| compound | space group | system | observed | method | remark | computed bandgap energy [eV] |
|---|---|---|---|---|---|---|
| CuAu-I GaAlAs2 | - | under uniaxial strain of -2.4% in the [001] direction | - | PW91+SOC | - | 0.95 |
| B2 CuPd | Pm-3m | - | band gap = 0 eV (metallic, no gap) | r2SCAN meta-GGA | - | 0.00 |
| zhangpeishanite (BaFCl) | - | - | - | optB88-vdW | - | 5.39 |
| wurtzite indium nitride | - | under uniaxial strain of +0.5% in the [0001] direction | unstrained InN (P63mc): band gap = 0.7 eV (approximate) | PBE+D4 | - | 0.00 |
| LiNbO2 | P63/mmc | +0.75% biaxial strain in the (0001) plane | - | GW (G₀W₀@PBE) | - | 2.38 |
| LiF (lithium fluoride) | Fm-3m | at 20 GPa | LiF (Fm-3m) at ambient pressure: band gap = 13.6 eV (direct) | GW (G₀W₀@PBE) | - | 15.66 |
| Ca2Pb (dicalcium plumbide) | Fm-3m | - | Ca2Pb (phase not stated): band gap = 0.46 eV (298 K, from conductivity slope or optical absorption edge, not stated which) | WC | - | 1.03 |
| MgLiBi | F-43m | - | band gap = 0.4 eV (antifluorite type) | DFT-LDA | - | 0.00 |
| TiTaNb2 | P4mm | lattice parameters set to TiTaMo2 values | - | AM05 | - | 0.00 |
| B2 YZn | Pm-3m | -1.5% uniaxial strain along [001] | unstrained YZn (Pm-3m): band gap = 0 eV (a metal, no gap) | DFT (PBEsol) | - | 0.00 |
| B2 ZrZn | - | - | - | DFT (PBEsol) | - | 0.00 |
| SnGeSSe | R3m | ε_biax = +3% in the (0001) plane | - | HSE06 hybrid DFT | - | 0.35 |
| BaPbMo2O8 | I-4 | - | - | revTPSS | - | 3.23 |
| TaMo3 | P4/mmm | - | - | DFT (PBE) | - | 0.00 |
| YScN2 | P3m1 | - | - | GW (G₀W₀@PBE) | - | 2.11 |
| TiMo3 | Cmmm | - | - | DFT (PBE) | - | 0.00 |
| monoclinic hafnium oxide | P21/c | - | band gap = 5.8 eV (monoclinic) | HSE06@PBE | - | 5.89 |
| LuPdSb | F-43m | on the lattice of LuNiSb | - | HSE06 hybrid DFT | - | 0.47 |
| powellite (calcium molybdate) | - | - | band gap = 4.5 eV (tetragonal scheelite, single crystal, optical absorption) | B3LYP | - | 5.12 |
| WRuN | R3m | - | - | DFT-LDA | - | 0.00 |
| ε-HfH2 | I4/mmm | -0.8% biaxial strain in the (001) plane | - | DFT (PBE) | - | 0.00 |
| SrAg5 | P6/mmm | - | - | DFT (PBEsol) | - | 0.00 |
| YAlN2 | P3m1 | at 3 GPa | - | HSE06@PBE | - | 2.95 |
| BN | F-43m | - | band gap = 6.0 eV (cubic, uncertainty 0.5 eV, X-ray emission spectra) | HSE06@PBE | - | 5.86 |
| PtCu3 | Pm-3m | - | band gap = 0 eV (ordered L1_2, metallic, no gap) | DFT-LDA | doubtful: the cell isn't fully relaxed | 0.00 |
| wurtzite gallium nitride | P63mc | - | band gap = 3.5 eV (bulk) | AM05 | - | 1.92 |
| rock-salt PbTe | Fm-3m | - | band gap = 0.32 eV (298 K) | DFT (PBEsol) | - | 0.65 |
| Al3P2N | Cmc21 | - | - | DFT (PBE) | - | 1.96 |
| MgZn2O3 | I-4m2 | - | MgZn2O3 (alloy, P63mc): band gap = 3.99 eV (film, optical transmission) | HSE06@PBE | - | 3.24 |
| B2NP | P-4m2 | under uniaxial strain of +4.5% in the [001] direction | - | B3LYP | - | 2.34 |
| Al2PSb | P-4m2 | under uniaxial strain of +1% in the [100] direction | - | PBEsol0 | - | 1.84 |
| ScInN2 | P4/mmm | (001) in-plane biaxial strain of -3%, no out-of-plane cell relaxation | - | HSE06 hybrid DFT | - | 1.62 |